Formula  Symmetry  System  Theory  Remark  Result  measured
WC-type MoN  P-6m2  (11-20) surface, 7.2 Å film  PBE+rVV10L  doubtful: it includes the strain energy of another functional's geometry  surface energy σ 2.35 J m-2  -
Al2SbAs  P-4m2  Sn on the As site, 1 out of 8  PBEsol  -  unit cell dimension a 4.207 Å; length of lattice vector c 5.947 Å; ⟨d⟩ from the doped site to its 4 NNs 2.640 Å; lattice volume change on a per-atom basis 1.539 %  -
Li2AuNiO4  I-4m2  -  PW91  -  D(E) averaged from about 0.2 eV below to about 0.2 eV above E_F 0.300 states/eV per atom  -
InGa4As4P  I-4  -  GFN1-xTB (tight binding)  -  shear modulus (VRH average) 29.06 GPa; Hill Young's modulus E_H 75.46 GPa; C11 95.12 GPa; C12 42.53 GPa; C13 48.91 GPa; C33 90.38 GPa  -
In3GaSbBi3  Pmm2  Sn on the In site (site 2 of 3), 8.33% Sn substitution  LDA  -  D(E) averaged from about 0.4 eV below to about 0.4 eV above E_F 0.366 states/eV per atom  -
CaPt3O4  Pm-3n  neutral Pt-on-Ca antisite, 32-atom cell  PBE  -  mean outward relaxation of the nearest neighbours around the defect 0.069 Å; largest displacement of a host atom 0.408 Å  -
In3P2Sb  Imm2  (010) surface, 12.9 Å film  rSCAN  doubtful: it includes the strain energy of another functional's geometry  surface energy σ 0.69 J m-2  -
Sn2S3Te  Imm2  -  revPBE+D3(BJ)  -  D(E) averaged from about 0.4 eV below to about 0.4 eV above E_F 0.166 states/eV per atom  -
HfTa2Si6  C222  (001) surface, 19.9 Å film  r2SCAN  -  surface energy σ 2.50 J m-2  -
PdNiSi2  Pmn21  (100) surface plane, 5.1 Å thick film  MACE-MPA-0 (machine-learned potential)  -  surface energy σ 1.49 J m-2  -
La2Pd5Au5  P-3m1  neutral vacancy on the La sublattice, cell size N_atoms = 36  PBE  -  D(E) averaged from about 0.4 eV below to about 0.4 eV above E_F 0.439 states/eV per atom  -
hafnium zirconate  Pmmn  (100) surface plane, 5.4 Å thick film  PBEsol  -  surface energy σ 1.82 J m-2  -
SnGe  F-43m  In on the Sn site, 12.5% In substitution  PBE  -  D(E) averaged from about 0.4 eV below to about 0.4 eV above E_F 0.171 states/eV per atom  -
BiSb3Te6  Cm  atomically thin sheet, layer number N = 1  PBE+D3(BJ)  -  computed direct band gap 0.503 eV  bulk BiSb3Te6 (alloy, R-3m): band gap = 0.17 eV (FTIR absorption edge)
disodium selenite  P321  neutral vacancy on the Se sublattice, vs. pure elements, 36 atoms/cell  vdW-DF-C09  doubtful: it includes the strain energy of another functional's geometry  formation energy 6.50 eV  -
Mo4Se5S3  Cm  neutral vacancy on the S sublattice (site 3 of 3), vs. pure elements, 24 atoms/cell  r²SCAN+D3(BJ)  -  formation energy 3.56 eV  -
Zn2SiGeN4  Pc  -  PBEsol  -  average electron effective mass 0.27 m₀  -
disodium disulfide  P31m  neutral H interstitial defect, supercell of 36 atoms, under sulfur-rich conditions  MACE-MPA-0+D3(BJ) (machine-learned potential)  -  formation energy 0.06 eV  -
4H-Ge  P63/mmc  Al substituting for Ge (site 2 of 2), 1 in 32  optB86b-vdW  doubtful: it includes the strain energy of another functional's geometry  substitution energy 0.15 eV  -
tetragonal lanthanum oxide chloride  P4/nmm  S on the Cl site, 1 out of 8  WC  doubtful: it includes the strain energy of another functional's geometry  substitution energy 3.00 eV  -
NiCuZn2  Pmmm  (110) surface, 6.3 Å film  r2SCAN  -  workfunction 4.83 eV  -
BaSrCaMoO6  F-43m  -  PET-OMAD-S (machine-learned potential)  -  ΔE_mix vs. Fm-3m Ba2CaMoO6 and Fm-3m Sr2CaMoO6 2.682 meV/atom  -
In2AlP3  I-4m2  (100) surface plane, 4.1 Å thick film  PBEsol  -  surface energy σ 0.65 J m-2  -
Zr3Ge3N8  C2  Al on the Ge site (site 2 of 2), 1 out of 6  r2SCAN  -  net spin magnetic moment per cell 1 Bohr magnetons; largest atomic spin magnetic moment 0.135 Bohr magnetons  -
stishovite (SiO2)  P42/mnm  (110) surface, 8.9 Å film  HSE06@PBE  -  ionization potential (IP) 9.10 eV  SiO2 (amorphous): ionisation energy = 9.4 eV
GeCrTe3  -  Ga on the Cr site in a sheet, 1 out of 6  rSCAN  -  computed largest eigenvalue gap in the neighborhood of the Fermi level 0.538 eV; computed HOMO-LUMO energy gap ΔE_HL 0.538 eV  -
TiMoN2  P-3m1  (10-10) surface plane, 9.9 Å thick film  PBE  -  workfunction 4.17 eV  -
Cs2HgO2  I4/mmm  (110) surface plane, 6.4 Å thick film  PBE  -  EA 1.37 eV  -
cubic barium metastannate  Pm-3m  vanadium on the Sn site, 1 out of 8  PBE  -  unit cell dimension a 4.156 Å; ⟨d⟩ from the doped site to its 6 NNs 1.996 Å; lattice volume change on a per-atom basis -1.600 %  -
bromellite (beryllium monoxide)  -  -  HSE06@PBE  -  computed band gap 9.52 eV  band gap = 10.6 eV (wurtzite)
PdTe2  Pa-3  (001) surface, 13.1 Å film  PBEsol  -  workfunction 4.62 eV  -
GeSnC2  R3m  (11-20) surface, 6.8 Å film  PBE  -  D(E) averaged from about 0.2 eV below to about 0.2 eV above E_F 0.188 states/eV per atom  -